Simulation summary

At the DFT-r2SCAN level, rhombohedral perovskite lanthanum gallate (at 4.5 GPa) shows a volume of 11.6 Å³/atom. Measurements on LaGaO3 (R-3c) at ambient pressure find a volume of 11.91 Å³/atom (diffraction). According to DFT (LDA), zirconium iron boride (ZrFe5B2) (space group Immm, no. 71) (spins ferromagnetic) has a volume of 10.3 Å³/atom. According to DFT-PBEsol, intermetallic IrAl8 (space group I4/mmm, no. 139) (-1.5% biaxial strain in the (110) plane) has a volume of 15.0 Å³/atom. According to rVV10, chromium molybdenum telluride (Cr2MoTe6) (space group C2/m, no. 12) (remark: doubtful) has a volume of 26.6 Å³/atom. According to DFT-r2SCAN, lead zinc selenide (PbZnSe2) (space group I-42d, no. 122) (remark: doubtful: it relaxed to a cell whose proportions differ from the given one's by over 8%) has a volume of 27.3 Å³/atom. At the EAM (force field) level, intermetallic Co3Cu2 (space group R-3m, no. 166) shows a volume of 11.4 Å³/atom. According to DFT-PBEsol, NiSeO3 (nickel selenite) (space group Pnma, no. 62) (-3% biaxial strain in the (001) plane) (remark: not the ground state) has a volume of 10.2 Å³/atom. At the DFT-PBEsol level, weberite Na2NiCrF7 (-0.5% biaxial strain in the (001) plane) shows a volume of 12.2 Å³/atom. Experimentally, unstrained Na2NiCrF7 (Imma) has a volume of 12.37 Å³/atom (diffraction). At the PET-OMat-S (machine-learned potential) level, intermetallic Nb4Mn3Fe (space group Pmmm, no. 47) (-1.6% biaxial strain in the (010) plane) shows a volume of 14.3 Å³/atom. At the SevenNet-0 (machine-learned potential) level, TiO2 (space group Cmc21) shows a volume of 24.7 Å³/atom. In experiments on TiO2 (P42/mnm), the volume is 10.41 Å³/atom (diffraction). At the DFT-r2SCAN level, intermetallic Zr6FeBi2 (space group P-62m, no. 189) shows a volume of 22.1 Å³/atom. At the DFT-HSE06 level, Np (neptunium) (space group Im-3m, no. 229) shows a volume of 16.6 Å³/atom. Measurements on Np (Pnma) find a volume of 19.22 Å³/atom (diffraction). At the DFT-HSE06 level, InS (indium monosulfide) (space group P4_12_12, no. 92) shows a volume of 33.7 Å³/atom. As measured, InS (Pnnm) has a volume of 23.29 Å³/atom (diffraction). At the DFT-PBEsol level, Mg4Zn3O7 (space group R3m) (-3% biaxial strain in the (11-20) plane) shows a volume of 9.1 Å³/atom. According to rev-vdW-DF2, calcium lead chloride (Ca2PbCl6) (space group P-31m, no. 162) has a volume of 28.7 Å³/atom. According to DFT-PBEsol, praseodymium copper oxide (PrCuO3) (space group R-3c, no. 167) has a volume of 11.1 Å³/atom. According to PET-OMat-S (machine-learned potential), intermetallic Zr4Pt2NiPd (space group P1, no. 1) has a volume of 18.6 Å³/atom. At the SevenNet-l3i5 (machine-learned potential) level, PtNi2In4 (space group R-3m) shows a volume of 19.6 Å³/atom. According to EAM (force field), intermetallic Cu4Al (space group P2_13, no. 198) has a volume of 13.2 Å³/atom. At the DFT-HSE06 level, Fe4CoNi15 (space group P4/mmm) (at 3 GPa) shows a volume of 11.0 Å³/atom. At the DFT-HSE06 level, intermetallic NbAg7 (space group Fm-3m, no. 225) shows a volume of 17.8 Å³/atom. At the PET-MAD-S 1.6+D3(BJ) (machine-learned potential) level, Cd2Al2Se3Te2 (space group P-3m1, no. 164) (+3% biaxial strain in the (0001) plane) shows a volume of 28.0 Å³/atom. At the DFT-r2SCAN level, La3Ru2Si3 (space group C2/m) shows a volume of 23.3 Å³/atom. According to SCAN, ordered Cs0.75Rb0.25Cl (space group Im-3m, no. 229) has a volume of 34.0 Å³/atom. According to CHGNet 0.3.0 (machine-learned potential), intermetallic Ni2In3 (space group P-3m1, no. 164) has a volume of 18.1 Å³/atom. In experiments on it, the volume is 17.65 Å³/atom (diffraction). At the SevenNet-l3i5 (machine-learned potential) level, Tl2MnSiS4 (space group I-42m) shows a volume of 24.9 Å³/atom. According to N12, alpha-magnesium pyrovanadate has a volume of 11.5 Å³/atom. In the lab, it shows a volume of 11.74 Å³/atom (diffraction). According to DFT-HSE06, barium lead aluminum sulfide (BaPbAl4S8) (space group P422, no. 89) (+1.5% biaxial strain in the (100) plane) has a volume of 24.9 Å³/atom. According to vdW-DF-cx, Zr4AgC2Bi (space group P-6m2, no. 187) has a volume of 17.7 Å³/atom. According to MACE-MPA-0 (machine-learned potential), Co2Ir4GaAl (space group P4/mmm) has a volume of 13.4 Å³/atom. According to PET-OMat-S (machine-learned potential), Ca4AgAu2Bi (space group R-3m) has a volume of 26.7 Å³/atom. At the DFT-r2SCAN level, potassium indium bismuth iodide (K2InBiI6) (space group R3, no. 146) shows a volume of 47.4 Å³/atom.